DFT results

Sr3Zn4Si2 (C2/m), 1.5 GPa by DFT-PBEsol -> average volume per atom 22.5 Å^3/atom
Fe3Co3Pt4 (P3m1) by hybrid DFT (HSE06) -> average volume per atom 13.8 Å^3/atom
Sc3AlGaN5 (Imm2) by PET-MAD-S 1.6 (machine-learned potential) -> average volume per atom 10.4 Å^3/atom
Pt5SnSb (P4/mmm) by OFR2 -> average volume per atom 17.4 Å^3/atom
TiVFeCo (F-43m), +1.6% biaxial strain in the (001) plane by DFT-PBEsol -> average volume per atom 12.3 Å^3/atom
WSe2 (R-3m) by SevenNet-l3i5+D3(BJ) (machine-learned potential) -> average volume per atom 19.9 Å^3/atom [experiment: WSe2 (P63/mmc): volume 20.26 Å³/atom (diffraction)]
MgAl2SnO6 (P-3m1), 3 GPa by HSE06+D3 -> average volume per atom 10.7 Å^3/atom
EuCo4P3 (P4/mmm) by hybrid DFT (HSE06) -> average volume per atom 13.6 Å^3/atom
La6GdSe8 (Fm-3m), -3.6% isotropic strain within the (001) plane by hybrid DFT (HSE06) -> average volume per atom 27.7 Å^3/atom
LiSeAsS (Cm), +0.5% biaxial strain in the (100) plane by hybrid DFT (HSE06) -> average volume per atom 20.5 Å^3/atom
Ta (Pm-3n) by DFT-PBEsol -> average volume per atom 18.1 Å^3/atom [experiment: Ta (P-421m): volume 18.44 Å³/atom (295 K, diffraction)]
C11b Ti2Pd, under uniaxial strain of +1% in the [001] direction by DFT (r2SCAN) -> average volume per atom 16.0 Å^3/atom [experiment: unstrained Ti2Pd (I4/mmm): volume 16.00 Å³/atom (diffraction)]
CuTlO2 (P-4m2) by MACE-MPA-0 (machine-learned potential) -> average volume per atom 14.7 Å^3/atom
TaW6 (C2/m) by DFT (LDA) -> average volume per atom 15.7 Å^3/atom
BaGa2B2S7 (R32) by DFT-PBEsol -> average volume per atom 27.6 Å^3/atom
Hg3Zn4Te7 (R3m) by BEEF-vdW -> average volume per atom 33.6 Å^3/atom